Calculated properties

crystal & space group & experiment & functional & computed band gap [eV] \\
\hline
LiN$_{4}$PSiZn & Pc & - & HSE06 & 5.8 \\
Cs$_{2}$PoS$_{2}$ & Immm & - & HSE06 & 1.2 \\
calcium magnesium zirconium nitride CaMgZr$_{2}$N$_{4}$ & R$\bar{3}$m & - & DD-r²SCANH with spin-orbit coupling & 1.8 \\
Rb2RhCl4F & P4/mmm & - & r²SCAN+rVV10 & 0.7 \\
BaSrNH & P21/m & - & r²SCAN+rVV10 & 1.8 \\
lithium platinum arsenide LiPtAs & F$\bar{4}$3m & - & r2SCAN & 0.0 \\
silver copper sulfide Ag$_{3}$CuS$_{2}$ & I4$_{1}$/amd & band gap 1.05 eV (jalpaite, 298 K, direct) & r2SCAN & 0.5 \\
gallium aluminum selenide GaAlSe$_{2}$ & R3m & - & HSE06 & 1.9 \\
SrInGaP2 & P63mc & - & HSE06 & 0.8 \\
potassium tetratitanate & C2/m & band gap 3.54 eV (optical absorption edge) & HSE06 & 4.8 \\
Cl$_{6}$Cs$_{2}$GeMn & Amm2 & - & HSE06 & 2.8 \\
zirconium titanium sulfide ZrTi$_{2}$S$_{6}$ & C2/m & - & HSE06 & 0.9 \\
K3Lu(BO3)2 & Pnnm & - & r2SCAN & 3.8 \\
thorium rhodium iridium silicide Th$_{2}$RhIrSi$_{2}$ & P$\bar{6}$m2 & - & r2SCAN & 0.0 \\
cesium strontium bromide & Pnma & - & r2SCAN & 5.3 \\
O$_{5}$TeTlV & Pna2$_{1}$ & - & DD-r²SCANH with spin-orbit coupling & 4.0 \\